Calculated properties

## Cl6 K1 V1 (R-3)
GGA-PBEsol results
remark: doubtful
εs: 19.0

## As3 P1 Pd2 Rb4 (Pm)
r²SCAN results
remark: doubtful
εs: 11.0

## La4 Na2 O1 S11 Ta2 (P1), at a pressure of 1.5 GPa
GGA-PBEsol results
εs: 28.5

## Ca1 Cd1 O2 (Pnma)
GGA-PBEsol results
remark: doubtful
εs: 20.3

## Ba2 O6 S1 Sr1 (Fm-3m)
GGA-PBEsol results
εs: 16.7

## Ba1 Ca3 Sr1 Te5 (Cm)
GGA-PBEsol results
εs: 12.8

## Ag2 Na4 O1 Rb2 S3 (Pm)
r²SCAN results
εs: 8.7

## Fr1 Hg1 Li1 Se1 Te1 (C222_1)
GGA-PBEsol results
remark: doubtful
εs: 14.1

## Ag2 Br2 Hg1 I2 (P1), (010) plane strained biaxially by +1.5%, remaining dimensions unchanged
GGA-PBEsol results
remark: doubtful
εs: 9.0

## calcium pyrovanadate (C2/m)
r²SCAN+D3(BJ) results
εs: 8.9

## cubic cadmium peroxide (Pa-3), biaxially strained by -1.2% in the (110) plane
GGA-PBEsol results
εs: 10.1

## Cd2 Mg1 S1 Se1 Te1 (Cm)
GGA-PBEsol results
remark: doubtful
εs: 9.7

## Al1 Na1 O8 Se2 (C2/m)
r²SCAN results
εs: 7.3

## Lu3Y2GaN6 (P-6m2), on the lattice of Sc3Y2GaN6
r²SCAN results
εs: 22.4

## NaCl-type strontium oxide, -0.8% [111] uniaxial strain
r²SCAN+D4 results
εs: 16.6
experiment: unstrained SrO (Fm-3m): static permittivity = 13.3 (273 K, dielectric measurement at 2 MHz)

## Lu4O4HF3 (Pm)
GGA-PBEsol results
εs: 14.0